First-principles data

Formula  Symmetry  Case  Method  Remark  Result  experimental value
burnt lime  No. 194  (0001) face  r2SCAN+rVV10  -  ionisation energy 4.58 eV  -
Th2SeI2  No. 166  -  r2SCAN  -  intermediate-to-maximum principal plasma frequency ratio 1; planar-surface αs 55 %; luminous transmittance in daylight (10 nm film) 46 %; plasmonic quality factor −ε1/ε2 at 633 nm 0.00; optical reflectivity at a wavelength of 633 nm 33 %; difference in %R between polarizations (λ = 633 nm) 6 points  -
Zn2SiO4  I-42d  -  r2SCAN  -  mass density 4.67 g cm⁻³; energy above the lowest-energy combination of other phases 16 meV atom⁻¹; E_coh 4.96 eV per atom  Zn2SiO4 (willemite, R-3): density 4 g/cm³ (specific gravity)
DyNiGa4  No. 63  -  r2SCAN  -  cell volume per atom 16.7 A^3/atom  -
Y5Al2O2  No. 74  (011) face  r2SCAN  -  work function Φ 3.22 eV  -
fluorotribromomethane  No. 62  -  HSE06+D3  -  computed minimum direct band gap 4.81 eV; mass density 3.44 g cm⁻³; energy above the lowest-energy combination of other phases 202 meV atom⁻¹  -
Sc5PS4  No. 71  -  phonons alone in r2SCAN, at 300 K  -  r2SCAN electron mean free path at 300 K, including any spin-orbit correction 4.2 nm; intrinsic (phonon-limited) resistivity ρe-ph at T = 300 K (r²SCAN plus SOC correction, if any) 25.82 μΩ-cm  -
NaGaSi2O6  No. 15  -  r2SCAN  -  lattice thermal conductivity along the most conductive direction at 300 K (BTE, r2SCAN) 9.59 W/mK  -
YPt2Al2  No. 129  -  r2SCAN, with independent particles  -  imaginary part of the film's refractive index at 365 nm 1.78; optical constant n of the film at a wavelength of 365 nm 2.14  -
Ca2Ir2Si2B  C2/m  -  r2SCAN  -  absolute ratio of negative- to positive-Grüneisen mode contributions to thermal expansion at 300 K, calculated with r²SCAN 0.00 %; mean linear thermal expansion coefficient at 300 K within the full quasi-harmonic approximation (r2SCAN) 9.5 ×10⁻⁶ K⁻¹  -
Cu2ZnSnS4  I-42m  -  Boltzmann equation in r2SCAN  -  wave-like tunneling fraction of the lattice thermal conductivity at 300 K from the Boltzmann transport equation with r2SCAN 1.62 %; highest-to-lowest directional ratio of lattice thermal conductivity κl at 300 K obtained by solving the BTE with r2SCAN force constants 1.06; lattice thermal conductivity along the least conductive direction at 300 K (BTE, r2SCAN) 9.48 W/mK; r2SCAN BTE mode-averaged phonon linewidth normalized by frequency at 300 K 1.97 %; isotropic average of the lattice thermal conductivity at 300 K at the r2SCAN level 9.9 W/mK  thermal conductivity 3 W/(m K) (300 K, measured total conductivity of a poor electrical conductor)
Na2CdIn  Pmma  -  r2SCAN  -  mass density 4.72 g cm⁻³; energy above the lowest-energy combination of other phases 0 meV atom⁻¹; E_coh 1.60 eV per atom; density of states at the Fermi level 0.33 per eV per atom  -
Pu2Cu17  No. 166  -  r2SCAN  the magnetic order is undecided  largest local moment 4.97 μ_B; magnetisation μ0M 0.51 T; spin polarization ratio at the Fermi energy (absolute value) 52 %  -
Li2PdH2  No. 139  -  r2SCAN  -  room-temperature resistivity 10.7 μΩ-cm  -
strontium magnesium tetrafluoride  No. 36  -  r2SCAN+rVV10  -  mass density 3.99 g cm⁻³; energy above the lowest-energy combination of other phases 16 meV atom⁻¹; E_coh 5.27 eV per atom  SrMgF4 (Cmcm): density 3.9 g/cm³ (X-ray density, X-ray powder diffraction)
In3PS3  No. 8  -  r2SCAN+rVV10  -  computed minimum direct band gap 1.06 eV  -
Pb2GeO4  P42/mbc  -  r2SCAN  -  optical dielectric constant 5.30; min. optical phonon freq. (Γ point) 29 cm-1; highest phonon frequency at Γ with the non-analytical term correction 663 cm-1; average frequency of the IR-active modes 142 cm-1  -
KAg2SbS4  No. 121  -  r2SCAN+rVV10  -  formation energy from the elements -0.48 eV per atom  -
La4InSb2  No. 122  -  r2SCAN+rVV10, for the best-conducting or the mean polarisation  above a zero of ε1 at 1.41 eV that is too damped to count  Epl of the lowest plasmon mode (best-conducting or average polarization) 12.75 eV  -
Li2BeSiS4  No. 7  temperature: 300  Boltzmann equation in PET-MAD, on a structure that the potential relaxed and DFT didn't  -  average phonon thermal conductivity at 300 K from Boltzmann transport with an ML potential 12.78 W/mK; maximum directional lattice thermal conductivity κ_lat at T = 300 K (BTE with MLIP force constants) 13.01 W/mK; phonon thermal conductivity κph in the direction where it is lowest, from the Boltzmann equation with an ML potential at 300 K 12.39 W/mK; ratio of largest to smallest principal lattice thermal conductivity at 300 K from the phonon Boltzmann equation with a machine-learnt potential 1.05; mean phonon thermal conductivity κph at 300 K for isotopically pure material (Boltzmann transport, machine-learned force field) 12.94 W/mK; MLIP-predicted mean relative line width of the phonon modes at 300 K from the Peierls-Boltzmann equation 0.87 %  -
Pt3Al  No. 127  -  r2SCAN  -  cell volume per atom 14.8 A^3/atom  -
ordered Mg0.8Hg0.2S  No. 36  -  HSE06  -  cell volume per atom 23.3 A^3/atom  -
W6Mo  No. 148  (11-20) face  r2SCAN  -  surface energy σ 3.64 J/m2  -
Ca3HgO4  Pmmn  (021) surface  r2SCAN+rVV10  perhaps lowered by a distortion  surface energy σ 0.58 J/m2  -